First-principles data

C10H10O4S2 (P-1) was studied in MVS, where its computed band gap equals 3.33 eV. Within PBEsol, monoclinic Zn2Sr2As3 (C2/m) (-3.6% biaxial strain in the (001) plane, other dimensions held) is found to have a computed band gap of 0.00 eV. tetragonal Pb2CaTe3 (I4/mmm) was studied in PBE0, where its computed band gap equals 2.21 eV. When Ga2S3 (monoclinic, Cc) is measured, the band gap is 3.05 eV (single crystal, 300 K, thermoreflectance). Within PBEsol, tetragonal Ga2S3 (gallium(III) sulfide) (I4_1md) is found to have a computed band gap of 2.45 eV. Within HSE06, Lu2CN2O2 (P63/mmc) (on the lattice of In2CN2O2) is found to have a computed band gap of 5.41 eV. Within HSE06, hexagonal Fe4C2AsSe (P-6m2) (remark: doubtful: it relaxed to a cell whose proportions differ from the given one's by over 8%) is found to have a computed band gap of 0.00 eV. YNiCu (Pmma) (-1% biaxial strain in the (100) plane) was studied in SCAN+rVV10, where its computed band gap equals 0.00 eV. rhombohedral Cu4Zn2Pt (R3m) was studied in HSE06, where its computed band gap equals 0.00 eV. tetragonal Bi4Pt4Ti3 (I-42m) (+1% biaxial strain in the (100) plane) was studied in HSE06, where its computed band gap equals 0.78 eV. triclinic C22H32S4 (P-1) was studied in HSE06+D3(BJ), where its computed band gap equals 2.65 eV. Within LDA (VWN), orthorhombic silicon disulfide (+2% uniaxial strain along [001]) is found to have a computed band gap of 2.76 eV. tetragonal MnAuHf (I4mm) (on the lattice of HfPdMn) was studied in PBEsol, where its computed band gap equals 0.00 eV.